First-principles data

SevenNet-l3i5 (machine-learned potential) run on GaIn4PAs4 in R3m finished: lowest Γ-point phonon frequency excluding acoustic modes (imaginary reported as negative) = 33.23 cm⁻¹
GGA-PBE run on B1 InN, (001) facet, 13.9 Å film (remark: doubtful) finished: N(E) within ~0.2 eV of E_F = 0.049 states/eV per atom
GGA-PBEsol run on rhombohedral AlBiO3 in R3c, neutral aluminum-site vacancy, 40-atom cell, from the pure elements (remark: doubtful) finished: ΔE_f = 10.45 eV
CHGNet 0.3.0 (machine-learned potential) run on VTaCdO6 in Cm finished: volume = 13.0 Å³ per atom
GGA-PBE run on Ba3SrF4Cl4 in I4mm finished: ΔH_f = -3.28 eV/atom
GGA-PBE run on Ru2Mg3 in P4132, (001) facet, 3.4 Å film finished: theoretical energy band gap = 0.00 eV
GGA-PBEsol run on AuCoMg4Li2 in R-3m, (11-20) facet, 9.0 Å film finished: work function φ = 3.88 eV
GGA-PBE run on Co2MoTi3 in Fmm2, (110) facet, 4.3 Å film finished: surface energy σ = 2.12 J m⁻²
GGA-PBEsol run on TaNbN in P3m1, (11-20) surface, 6.2 Å film finished: surface energy σ = 2.99 J m⁻²
GGA-PBEsol run on Pb2OFCl in Cmme (remark: doubtful: it includes the strain energy of another functional's geometry) finished: ΔH_f = -1.63 eV/atom
revTPSS run on WO2 in P63/mmc, neutral W interstitial, 24-atom cell (remark: doubtful: the moment doesn't fit the electron count, so bands are partly filled on this k-mesh) finished: net μ_spin per cell = 0.608 μ_B, maximum site-projected spin moment = 0.957 μ_B
r²SCAN+D3(BJ) run on MoNbN2 in P-6m2, neutral molybdenum-on-niobium antisite defect, 48-atom cell, from the pure elements finished: ΔE_f = 1.83 eV
revPBE run on CoIrSi2 in P21, (001) facet, 9.2 Å film finished: work function φ = 4.51 eV
GGA-PBEsol run on Ni2Pt in I4/mmm, (110) facet, 5.6 Å film finished: net magnetic moment μ = 0.62 Bohr magnetons per atom
GGA-PBE run on SnZnO3 in C2/m (remark: doubtful) finished: hole effective mass (harmonic mean over directions) = 3.106 m_0
r²SCAN run on Co2MoB4 in Immm, (001) facet, 18.5 Å film finished: theoretical energy band gap = 0.00 eV
GGA-PBE run on K in Im-3m, (110) surface, 7.5 Å film finished: surface energy σ = 0.10 J m⁻²; vs observed: K (bcc, Im-3m): mean surface energy 0.149 J/m²
SCAN run on hcp Cu finished: N(E) within ~0.2 eV of E_F = 0.320 states/eV per atom, mean magnitude of the group velocity on the Fermi surface = 10.06 10⁵ m/s
GGA-PBEsol run on GeSiO4 in P21/c, In substituting for Si, 16.7% In finished: theoretical largest energy gap near the Fermi level = 2.603 eV, theoretical energy gap between occupied and unoccupied states = 0.000 eV
GGA-PBE run on Ga2PAs in P3m1, (11-20) facet, 3.9 Å film finished: ionization energy = 5.69 eV
rigid-ion Morse (force field) run on cubic perovskite CaSnO3 in Pm-3m finished: volume = 12.9 Å³ per atom; vs observed: volume 10.97 Å³/atom (diffraction)
GGA-PBEsol run on In2PSb in P3m1 finished: ΔH_f = -0.07 eV/atom
EAM (force field) run on WAg3 in Fm-3m finished: Voigt–Reuss–Hill shear modulus = 39.23 GPa, E_VRH = 107.8 GPa, largest normal-mode wavenumber at the simulation cell's Brillouin-zone center = 166.5 cm⁻¹, Poisson's ratio (Voigt–Reuss–Hill average) = 0.374
WC run on W2MoGe2Si4 in Imm2, (010) surface, 19.6 Å film finished: N(E) within ~0.2 eV of E_F = 0.398 states/eV per atom
GGA-PBE run on PbGe3 in P3m1, (11-20) surface, 10.5 Å film finished: work function φ = 4.26 eV
HSE06@PBE run on ZnS in Cm finished: theoretical largest energy gap near the Fermi level = 3.191 eV, theoretical energy gap between occupied and unoccupied states = 3.191 eV; vs observed: ZnS (sphalerite, F-43m): band gap 3.7 eV (0 K)
GGA-PBEsol run on 2H-SiC, (10-10) facet, 13.3 Å film, hydrogen-capped finished: centre-to-centre vertical distance between the film's highest and lowest atoms other than hydrogen = 11.50 angstrom, closest contact distance among atoms other than hydrogen = 1.872 angstrom
GGA-PBEsol run on ilmenite-type TiNiO3, (0001) facet, 13.6 Å film finished: average distance from each atom to its closest neighbor = 1.885 angstrom, geometric slab thickness excluding atomic radii = 11.46 angstrom, minimum distance between any two atoms = 1.791 angstrom
LDA run on Al2Ga2N3As in Cm finished: N(E) within ~0.4 eV of E_F = 0.048 states/eV per atom
GGA-PBEsol run on PtLu2Li in Fm-3m, (110) facet, 9.6 Å film finished: surface energy σ = 1.17 J m⁻²
B3LYP run on Al3BN4 in Cmc21, zinc on the aluminum site (site 2 of 2), 1 in 18 finished: theoretical largest energy gap near the Fermi level = 4.493 eV, theoretical energy gap between occupied and unoccupied states = 0.870 eV, net μ_spin per cell = 1 μ_B, maximum site-projected spin moment = 0.154 μ_B
GGA-PBEsol run on Ru2SrAs2 in I4/mmm, (100) facet, 4.2 Å film finished: theoretical energy band gap = 0.00 eV; vs observed: bulk Ru2SrAs2 (I4/mmm): band gap 0 eV (a metal, no gap)